Bi4 Ga5 In2 P3 (R3m, No. 160) by LDA (remark: doubtful: it includes the strain energy of another functional's geometry) => E$_{form}$ -0.06 eV atom⁻¹
Cd1 Mg1 Se2 Te4 Zn4 (C222, No. 21) by PET-OMAD-S (machine-learned potential) => E$_{form}$ -0.52 eV atom⁻¹
Os1 Sb2 (Pnnm, No. 58) by BLYP (remark: doubtful: it includes the strain energy of another functional's geometry) => E$_{form}$ 0.21 eV atom⁻¹; vs lab value: formation enthalpy -22.2 kJ/mol, or -0.0767 eV/atom (powder, high-temperature direct synthesis calorimetry)
Cd4 Hg1 S4 Se1 (R3m, No. 160) by GGA-PBEsol => E$_{form}$ -0.53 eV atom⁻¹
C4 Nb2 Ta1 V1 (R$\bar{3}$m, No. 166) by GGA-PBEsol => E$_{form}$ -0.59 eV atom⁻¹
Al1 As2 Ga1 O8 (I$\bar{4}$m2, No. 119) by LDA (remark: doubtful: it includes the strain energy of another functional's geometry) => E$_{form}$ -1.90 eV atom⁻¹
Au4 Ni1 Pt3 (R$\bar{3}$m, No. 166) by r²SCAN => E$_{form}$ 0.05 eV atom⁻¹
Ga3 In2 N4 Sb1 (Cm, No. 8) by HSE => E$_{form}$ 0.00 eV atom⁻¹
Be1 Cd1 P4 Si2 (I$\bar{4}$, No. 82) by GGA-PBEsol => E$_{form}$ -0.26 eV atom⁻¹
TiIr2Al (I4/mmm) by OFR2 => E$_{form}$ -1.02 eV atom⁻¹
Al1 As4 Y3 (R3m, No. 160) by GGA-PBEsol => E$_{form}$ -0.75 eV atom⁻¹
Hf2 N4 Nb1 Zr1 (Pmmm, No. 47) by GGA-PBEsol => E$_{form}$ -1.72 eV atom⁻¹
Au1 Li1 Sn1 (P6$_{3}$/mmc, No. 194) by HSE (remark: doubtful: it includes the strain energy of another functional's geometry) => E$_{form}$ -0.41 eV atom⁻¹
Na2SrGeBr6 (R3) by GGA-PBEsol => E$_{form}$ -1.54 eV atom⁻¹
C3 Ta2 Ti1 (I4/mmm, No. 139) by r2SCAN+rVV10 (remark: doubtful: it includes the strain energy of another functional's geometry) => E$_{form}$ -0.89 eV atom⁻¹
Ta2 Ti1 W3 (P4/mmm, No. 123) by PET-MAD-S 1.6 (machine-learned potential) => E$_{form}$ -0.06 eV atom⁻¹
Na2 Si1 Te4 Zn1 (I$\bar{4}$, No. 82) by GGA-PBEsol => E$_{form}$ -0.46 eV atom⁻¹
Bi1 Mg2 Rb2 Sb1 (P4mm, No. 99) by GGA-PBEsol => E$_{form}$ -0.54 eV atom⁻¹
Ag1 K1 O2 (Cmcm, No. 63) by LDA => E$_{form}$ -0.95 eV atom⁻¹
Zr2O (P42/mnm) by SevenNet-l3i5 (machine-learned potential) => E$_{form}$ -1.77 eV atom⁻¹
Hf2 N4 Si1 (P$\bar{3}$m1, No. 164) by TPSS => E$_{form}$ -0.97 eV atom⁻¹
Cu1 H2 Zr2 (I4/mmm, No. 139) by HSE (remark: doubtful: it relaxed to a cell whose proportions differ from the given one's by over 8%) => E$_{form}$ -0.41 eV atom⁻¹
ordered Si$_{0.5}$Ge$_{0.5}$ (Pmma, No. 51) by PET-OMAD-S (machine-learned potential) => E$_{form}$ 0.01 eV atom⁻¹
Ir1 Si1 Sr1 (P4/nmm, No. 129) by MS-B86bl => E$_{form}$ -0.68 eV atom⁻¹